Ba2TiSnO6 (space group Fm-3m) | WC | calculated direct band gap: 2.628 eV
silica (space group Pna2_1, no. 33), [001] axis strained uniaxially by -0.8% | HSE06@PBE | calculated direct band gap: 7.606 eV [measured: unstrained SiO2 (P42/mnm): optical gap = 8.75 eV (single crystal, 290 K, optical absorption threshold)]
silver orthovanadate (space group C2/c, no. 15) | HSE06 | calculated direct band gap: 2.594 eV
Ge2BiGaS5 (space group P3m1, no. 156) | HSE06@PBE | calculated direct band gap: 0.955 eV
perovskite-type rubidium niobate (space group Amm2, no. 38), +2% biaxial strain in (001), no Poisson relaxation | r2SCAN | calculated direct band gap: 3.360 eV
zinc-blende GaP (space group F-43m) | HSE06 | calculated direct band gap: 2.539 eV [measured: smallest direct gap = 2.89 eV (zincblende, 0 K)]
C (space group Fd-3m) | PBE0 | calculated direct band gap: 7.840 eV [measured: smallest direct gap = 7.3 eV (diamond)]
AlInS3 (space group P6_3/mmc, no. 194) | HSE06+D3(BJ) | calculated direct band gap: 1.996 eV
Zr3HfO8 (space group Pmm2, no. 25), +3% biaxial strain in (010), no Poisson relaxation | PBE | calculated direct band gap: 4.118 eV
AlGa6N7 (space group C2/m, no. 12), +0.5% equibiaxial strain in (100) | HSE06@PBE | calculated direct band gap: 2.033 eV
KScTi2O6 (space group I-42m), at 12 GPa | r2SCAN | calculated direct band gap: 2.610 eV
hexagonal GaInO3 (space group P6_3/mmc, no. 194), -1% equibiaxial strain in (0001) | PBEsol | calculated direct band gap: 1.827 eV [measured: unstrained GaInO3 (β-Ga2O3 type, C2/m): band gap = 3.3 eV (approximate)]
W4S5Se3 (space group P3m1) | HSE06@PBE | calculated direct band gap: 1.746 eV
cadmium diphosphide (space group P2_1/c, no. 14) | PBE+D3 | calculated direct band gap: 0.592 eV [measured: CdP2 (P43212): band gap = 2.02 eV (single crystal, 293 K)]
β-yttrium disilicate (space group C2/m, no. 12), [010] axis strained uniaxially by +1.5% | AM05 | calculated direct band gap: 4.837 eV
SnZrSr2O6 (space group I4/m, no. 87), +2.25% biaxial strain in (001), no Poisson relaxation | PBE0@PBE | calculated direct band gap: 6.357 eV
MgGeN2 (space group P3m1) | LDA | calculated direct band gap: 0.154 eV [measured: MgGeN2 (Pna21): band gap = 4.28 eV (film, optical transmittance)]
A-type yttrium oxide | PBE | calculated direct band gap: 4.690 eV [measured: Y2O3 (cubic, Ia-3): band gap = 5.6 eV]
BiHfSrKO6 (space group F-43m, no. 216), +1.5% equibiaxial strain in (111) | GLLB-SC | calculated direct band gap: 2.744 eV
LuLaMgO4 (space group I4mm, no. 107) | HSE06@PBE | calculated direct band gap: 4.870 eV
AlY3N4 (space group P-43m, no. 215) | HSE06@PBE | calculated direct band gap: 1.785 eV
ZnMgO2 (space group R3m, no. 160), -2.25% equibiaxial strain in (10-10) | HSE06@PBE | calculated direct band gap: 3.461 eV [measured: ZnMgO2 (alloy, P63mc): band gap = 4.5 eV (film)]
selenium (space group P3_121, no. 152), shear strain of +1.2% between the [0001] and [11-20] directions | PBEsol | calculated direct band gap: 0.411 eV [measured: unstrained Se (P3221): smallest direct gap = 1.95 eV (at an unstated temperature)]
As2S3 (space group C2/m), on the lattice of As2Se3 | HSE06@PBE | calculated direct band gap: 1.398 eV [measured: unstrained As2S3 (phase not stated): smallest direct gap = 2.8 eV (single crystal, absorption)]
chalcopyrite copper aluminum diselenide | PBE | calculated direct band gap: 0.818 eV [measured: band gap = 2.67 eV (295 K)]
otavite (cadmium carbonate), -0.75% equibiaxial strain in (10-10) | PBE | calculated direct band gap: 3.616 eV
1T-hafnium disulfide (space group P-3m1, no. 164) | LDA | calculated direct band gap: 1.626 eV
Zn3Se2Te (space group Imm2, no. 44) | HSE06@PBE | calculated direct band gap: 1.813 eV
Ge5Si7 (space group P3m1), +2% uniaxial strain along [1-100] | HSE06 | calculated direct band gap: 0.826 eV
tetragonal lead titanate (space group P4mm, no. 99), [100] axis strained uniaxially by +1.2% | HSEsol | calculated direct band gap: 3.792 eV
Hf2AgLaO6 (space group P4/mmm, no. 123), at 8 GPa | HSE06@PBE | calculated direct band gap: 3.217 eV
willemite-II Si3N4 (space group I-43d), +2.4% uniaxial strain along [001] | GFN1-xTB (tight binding) | calculated direct band gap: 4.757 eV [measured: unstrained Si3N4 (Fd-3m): band gap = 5.05 eV]